At the HSE06 hybrid DFT level, neutral hydrogen in an interstitial position in Ta₈W (No. 139) (W-rich environment, 27 atoms per supercell) (remark: doubtful: it includes the strain energy of another functional's geometry) shows a defect formation energy of -0.62 eV.
According to r2SCAN meta-GGA, Ca2Cu2AsSb (P-6m2) has a volume of 21.6 Å³/atom.
According to r2SCAN meta-GGA, vanadium-site cobalt in A15 PtV₃ (No. 223) (1 in every 24 substituted) has a substitution energy of 0.78 eV.
According to MS0, a neutral Ga vacancy in Fe7Ga (I4/mmm) (32-atom cell) has a density of states within about 0.4 eV of the Fermi level of 0.809 states/eV per atom, a spin polarisation near the Fermi level of -25.53 %, a net spin moment of the cell of 69.81 μB and a largest spin moment on one atom of 2.706 μB.
According to DFT (PBEsol), O₆ScSr₂Ti (No. 225) has an energy of formation of -3.07 eV/atom.
At the HSE06 hybrid DFT level, copper-site platinum in chalcopyrite BCuSe₂ (1 in every 10 substituted) shows a theoretical widest gap near the Fermi level of 0.748 eV, a theoretical gap between filled and empty levels of 0.704 eV, a net spin moment of the cell of 1 μB and a largest spin moment on one atom of 0.467 μB.
At the r2SCAN meta-GGA level, ordered Ga₀.₇Al₀.₃ (No. 12) shows a volume of 17.0 Å³/atom.
According to PET-OMat-S (machine-learned potential), NbW3Mo2 (P4/mmm) has a bulk modulus of 259 GPa.
According to HSE06 hybrid DFT, the BiO₁₂Sc₆ (11-20) surface (No. 148) (thickness t = 9.4 Å) has a work function of 6.34 eV.
According to N12, cobalt-site manganese in CoNbRu₃Ti₃ (No. 38) (1 in every 4 substituted) has a density of states within about 0.4 eV of the Fermi level of 0.650 states/eV per atom, a spin polarisation near the Fermi level of 11.50 %, a net spin moment of the cell of 3.816 μB and a largest spin moment on one atom of 1.121 μB.
According to r2SCAN+D3(BJ), a neutral Ti-on-Hf antisite (next to 3 S and 3 Se) in Hf2Ti2SSe7 (P3m1) (36-atom cell, from the pure elements) has a defect formation energy of 0.89 eV.
At the DFT (PBEsol) level, Co2B (I4/mcm) shows a lattice constant a of 4.902 Å and a lattice constant c of 4.186 Å. Experimentally, Co2B (I4/mcm) has a = 5.012, c = 4.22 Å (C16 (CuAl2 type)).
At the AM05 level, indium-site tin in AsIn₄PSb₂ (No. 121) (1 in every 16 substituted) shows a theoretical gap between filled and empty levels of 0.000 eV.
At the DFT-LDA level, the AlAu (110) surface (No. 129) (thickness t = 10.0 Å) shows a theoretical band gap of 0.00 eV. Measurements on bulk AlAu (phase not stated) find a band gap of 0 eV (metallic, no gap).
According to DFT (PBEsol), the Al₃Cu₂ (11-20) surface (No. 164) (thickness t = 6.1 Å) has a theoretical band gap of 0.00 eV.
According to optPBE-vdW, FePt2Ni6 (C2/m) has a density of states within about 0.2 eV of the Fermi level of 1.193 states/eV per atom, a spin polarisation near the Fermi level of -53.27 % and a largest spin moment on one atom of 2.831 μB.
At the rMS-RPBEl level, the NiSbSn (0001) surface (No. 166) (thickness t = 14.1 Å) shows a work function of 4.38 eV.
According to r2SCAN meta-GGA, a neutral vacancy on the indium sublattice in InLa₃O₃ (No. 12) (28-site supercell) (remark: doubtful) has a density of states within about 0.4 eV of the Fermi level of 0.253 states/eV per atom.
According to SG4, Cd₃Mg₂SSeTe₄Zn (No. 8) (remark: doubtful: it includes the strain energy of another functional's geometry) has an energy of mixing from Mg3Cd3SeSTe4 and Zn3Cd3SeSTe4 in the Cm structure of -1.758 meV/atom.
According to DFT-LDA, Ag₂Ge₃HgYb₃ (No. 38) has a density of states within about 0.4 eV of the Fermi level of 0.455 states/eV per atom.
At the r2SCAN+D3(BJ) level, rocksaline MgMoN₂ shows a volume of 9.5 Å³/atom. Measurements on it find a volume of 9.68 Å³/atom (298 K, diffraction).
At the HSE03 level, the hcp barium (10-10) surface (thickness t = 11.3 Å) shows a theoretical band gap of 0.00 eV. Experiment gives bulk Ba (phase not stated) a band gap of 0 eV (metallic, no gap).
According to r2SCAN meta-GGA, yttrium-site strontium in Cl₆In₂KY (No. 146) (1 in every 4 substituted) has a net spin moment of the cell of 1 μB and a largest spin moment on one atom of 0.351 μB.
According to PET-MAD-S 1.6 (machine-learned potential), C₂Hf₄Si (No. 63) has a bulk modulus of 169 GPa.
According to r2SCAN meta-GGA, the CrF₆Na (001) surface (No. 225) (thickness t = 12.2 Å) (remark: doubtful: the run may have ended in a false, metastable or unconverged electronic or spin state) has a work function of 8.05 eV.
At the DFT (PBEsol) level, RuSc₄Zn (No. 123) shows a lowest optical phonon at the zone centre (negative if imaginary) of 76.91 cm⁻¹.
At the DFT (PBEsol) level, aluminum-site cadmium (site 2 of 3) in Al₄MnPt₃Y₂ (No. 21) (1 in every 12 substituted) shows a density of states within about 0.4 eV of the Fermi level of 0.619 states/eV per atom, a spin polarisation near the Fermi level of -12.05 %, a net spin moment of the cell of 7.239 μB and a largest spin moment on one atom of 2.705 μB.
At the HSE06 hybrid DFT level, the (11-20) surface of RbScTe2 (R-3m) (8.5 Å film) shows a surface energy of 0.33 J/m2.
At the SevenNet-0 (machine-learned potential) level, the (100) surface of LaAu6 (C2/c) (7.7 Å film) shows a surface energy of 0.77 J/m2.
According to DFT (PBEsol), AuGe₂La (No. 11) (remark: doubtful) has a density of states within about 0.4 eV of the Fermi level of 0.343 states/eV per atom.
At the r2SCAN meta-GGA level, Br₂Cl₄NbRb₂ (No. 139) shows a density of states within about 0.4 eV of the Fermi level of 0.791 states/eV per atom, a shear modulus (Hill average) of 7.61 GPa, a Young's modulus (Hill average) of 19.48 GPa, an elastic constant C11 of 27.23 GPa, an elastic constant C12 of 6.63 GPa and an elastic constant C13 of 10.83 GPa.
According to SevenNet-0 (machine-learned potential), AgF₄Mg (No. 14) (remark: doubtful: the cell is unstable against strain in DFT) has a shear modulus (Hill average) of 18.68 GPa, a Young's modulus (Hill average) of 51.31 GPa, a Poisson's ratio (Hill average) of 0.373, a longitudinal speed of sound in a polycrystal of 4.601 km/s, a transverse speed of sound in a polycrystal of 2.069 km/s and an elastic Debye temperature of 293.9 K.